Computed values

## ordered GaSe$_{0.5}$S$_{0.5}$ [P3m1, No. 156], free-standing 2D crystal, 3-layer-thick film
HSE06@PBE results
theoretical E$_g$: 2.2 eV

## orthorhombic GeSe, free-standing 2D crystal, 3-layer-thick film
rev-vdW-DF2 results
theoretical E$_g$: 0.9 eV
experiment: GeSe (Pnma): band gap = 1.26 eV (nanostructure, 4 layers, diffuse reflectance)

## Pt$_2$Pd$_4$La$_9$ [P1, No. 1]
DFT (PBEsol) results
theoretical E$_g$: 0.0 eV

## ordered ScAl$_{0.5}$In$_{0.5}$O$_3$ [R3, No. 146]
GW (G0W0 from PBE) results
theoretical E$_g$: 5.4 eV

## Al$_2$CuNi (110) [P4/mmm, No. 123], film thickness 4.1 Å
WC results
theoretical E$_g$: 0.0 eV

## baddeleyite (ZrO$_2$), (010) slab, film thickness 10.5 Å
HSE06@PBE results
theoretical E$_g$: 3.5 eV
experiment: bulk ZrO2 (P21/c): band gap = 5.5 eV

## face-centered tetragonal In
vdW-DF-cx results
theoretical E$_g$: 0.0 eV
experiment: band gap = 0 eV (a metal, no gap)

## ThRhSi3 [I4mm], (100) surface, 8.5 Å film
DFT (LDA) results
theoretical E$_g$: 0.0 eV
experiment: bulk ThRhSi3 (tI10, I4mm): band gap = 0 eV (a metal, no gap)

## rock-salt YS (001), film thickness 21.8 Å
DFT (LDA) results
theoretical E$_g$: 0.0 eV
experiment: bulk YS (Fm-3m): band gap = 0 eV (a metal, no gap)

## cubic perovskite CsCdBr3 [Pm-3m]
DFT (PBE) results
theoretical E$_g$: 0.8 eV
experiment: CsCdBr3 (P63/mmc): optical gap = 4.1 eV (experimental value quoted from earlier work)

## GeS$_2$ [P4$_2$/nmc, No. 137], free-standing 2D crystal, layer count 1
PBE+D3(BJ) results
theoretical E$_g$: 1.4 eV
experiment: bulk GeS2 (phase not stated): band gap = 3.4 eV

## ordered Ge$_{0.5}$Sn$_{1.5}$SiN$_4$ [Pm, No. 6]
HSE06@PBE results
theoretical E$_g$: 2.7 eV

## rock-salt RbBr (110), film thickness 14.9 Å
PBE0@PBE results
theoretical E$_g$: 5.6 eV
experiment: bulk RbBr (rocksalt, Fm-3m): band gap = 7.4 eV

## NiPtSi$_2$ (010) [Pmc2$_1$, No. 26], film thickness 17.6 Å
DFT (PBE) results
theoretical E$_g$: 0.0 eV

## AlGaNAs [R3m, No. 160]
DFT (PBEsol) results
theoretical E$_g$: 0.0 eV

## ordered Ba$_{0.8}$Sr$_{0.2}$ (100) [I4/m, No. 87], film thickness 10.8 Å
DFT (r2SCAN) results
theoretical E$_g$: 0.0 eV

## Li$_3$PSe$_3$S [Cm, No. 8]
DFT (PBE) results
theoretical E$_g$: 2.0 eV

## Ba2HfZrO6 [P4/mmm]
HSE03 results
theoretical E$_g$: 4.6 eV

## VTa$_2$ (001) [Fmmm, No. 69], film thickness 19.9 Å
DFT (LDA) results
theoretical E$_g$: 0.0 eV

## baddeleyite-type HfO$_2$ (010), film thickness 10.3 Å
HSE06@PBE results
theoretical E$_g$: 3.3 eV
experiment: bulk HfO2 (monoclinic, P21/c): band gap = 5.7 eV

## SnPb$_4$Se$_5$ [I4/mmm, No. 139]
vdW-DF-cx results
remark: doubtful: the gap is so narrow that the bands may be crossed or inverted
theoretical E$_g$: 0.0 eV

## BaLi2GeS4 [I-42m], (100) surface, 10.0 Å film
DFT (r2SCAN) results
theoretical E$_g$: 2.7 eV
experiment: bulk BaLi2GeS4 (I-42m): band gap = 3.66 eV (powder)

## ordered MoS$_{0.5}$Se$_{1.5}$ [Pmn2$_1$, No. 31], free-standing 2D crystal, 2-layer-thick film
DFT (LDA) results
theoretical E$_g$: 1.0 eV

## orthorhombic GeS [Pnma, No. 62], free-standing 2D crystal, 3-layer-thick film
rev-vdW-DF2 results
theoretical E$_g$: 1.3 eV
experiment: GeS (Pnma): band gap = 1.6 eV (nanostructure, 60 layers, absorption edge)